Simulation summary

Ni5Cu(110) slab (P4/mmm), 3.5 Å film by HSE12s (remark: doubtful: the cells may be in different spin or electronic states, so their differences needn't come from the stated change) → magnetic moment 0.84 μB per atom
LaCo2P2 (P4/nmm) by HSE06 → magnetic moment 0.23 μB per atom; vs observed: LaCo2P2 (I4/mmm): net moment 0.184 μB/atom (at 2 K, from Arrott plots of the magnetisation, on a single crystal)
NiCl2 (P63mc), two-dimensional crystal, 2 layers by r2SCAN+rVV10 → magnetic moment 0.67 μB per atom
Ruddlesden-Popper Sr3Fe2O6 (I4/mmm), (101) surface, 11.2 Å film by MS-PBEl (remark: not the ground state) → magnetic moment 0.86 μB per atom